Computed values

Compound; Space group; Case; Functional; Volume [Å³/atom]; experiment
Al4 Lu1 Ni2 Sc1; Amm2; SL with (m, n) = (1, 1); SevenNet-l3i5 (machine-learned potential); 16.5; -
Br1 Cl1 Cu2 I2 Na2; P3m1; SL with (m, n) = (2, 2); PET-OMat-S (machine-learned potential); 30.6; -
Cr1 Ru5; P4/mmm; -; r²SCAN; 13.3; -
Ba2 Ga6 Ge1 Si1; Aem2; SL with (m, n) = (2, 2); r²SCAN; 22.3; -
N1 Nb1 Ta1 Zr1; P21/m; SL with (m, n) = (2, 2); r²SCAN; 15.4; -
Al1 Mg2 Y3; P-3m1; -; r²SCAN; 26.0; -
As2 Cd1 Fr2 Zn1; P-6m2; SL with (m, n) = (1, 1); vdW-DF-cx; 33.3; -
Cd1 Cs1 La1 S3; Cmcm; -; PBEsol; 30.0; -
Ag1 Au1 Ca4 N2; Amm2; SL with (m, n) = (1, 1); PET-OMAD-S (machine-learned potential); 19.3; -
S1 Ti1; P63/mmc; -; PET-OMat-S (machine-learned potential); 14.8; volume 15.18 Å³/atom (diffraction)
A15 Mo3Si; -; -; r²SCAN+SOC; 14.6; volume 14.61 Å³/atom (diffraction)
Ge1 O4 Si1; P21; SL with (m, n) = (4, 4); r²SCAN; 14.5; -